Experiment gives PbS (Fm-3m) at ambient pressure a volume of 25.91 Å³/atom (150 K, diffraction). With r2SCAN+rVV10, we obtain for orthorhombic lead sulphide (PbS) (space group Cmcm) (under an applied pressure of 8 GPa) a V/N of 22.7 Å3/atom. With vdW-DF-cx, we obtain for monoclinic NiCo3Zr4Si4 (space group Pm) an electronic DOS in a window of about ±0.4 eV centered on the Fermi energy of 0.698 states/eV per atom. With r2SCAN meta-GGA, we obtain for rhombohedral cobalt metagermanate (CoGeO3) (space group R32) a density of 6.123 g/cm³, a ⟨dNN⟩ of 1.925 Å, a unit-cell parameter a of 5.041 Å, a c of 13.27 Å and an average distance from the Co site to its 6 nearest neighbors of 2.104 Å. Calculations on hexagonal AuSbO2 (space group P63/mmc) with MACE-MPA-0 (machine-learned potential) yield a K0 of 74 GPa. With PET-OMat-S (machine-learned potential), we obtain for tetragonal CdGdAsO (space group P4/nmm) (-2.4% (001) biaxial strain) a V/N of 19.3 Å3/atom. With MS2, we obtain for trigonal Cd2SrP2 (space group P-3m1) (remark: doubtful: it includes the strain energy of another functional's geometry) a formation energy from the elements of -0.60 eV per atom. With r2SCAN meta-GGA, we obtain for Co4V2Si3Ge (space group Amm2) a calculated VBM–CBM gap of 0.00 eV. With rev-vdW-DF2, we obtain for HfSn2SSe5 (space group P3m1) a V/N of 25.5 Å3/atom. Calculations on orthorhombic PbNa2I4 (space group Imma) (Imma-ordered, unlike-pair fraction 62%) with PET-OMat-S (machine-learned potential) yield a formation energy from the elements of -1.08 eV per atom. With r2SCAN meta-GGA, we obtain for a sheet of WS2 (-1% biaxial strain in its plane) a lowest Γ-point phonon frequency excluding acoustic modes (imaginary reported as negative) of 297.6 1/cm. Calculations on tetragonal Ga2Au4FeMn (space group P4/mmm) with DFT (PBEsol) yield an electronic DOS in a window of about ±0.2 eV centered on the Fermi energy of 0.605 states/eV per atom, a spin polarization near EF of -52.49 %, a maximum atom-resolved spin moment of 3.736 μ_B, a magnetocrystalline anisotropy energy E_MCA (positive favors an easy axis) of -0.129 meV atom⁻¹, a magneto-crystalline anisotropy energy (MAE) per volume (positive values favour an easy axis) of -1.331 MJ/m³ and a M_orb for the most magnetic atomic species of -0.006 μ_B. Calculations on corundum-type Mg4Ta2O9 (space group P-3c1) (+0.75% biaxial strain in the (0001) plane) with r2SCAN meta-GGA yield a strain-induced change in total energy of 1.200 meV atom⁻¹ and a mean biaxial stress (tension positive) of 2.724 GPa.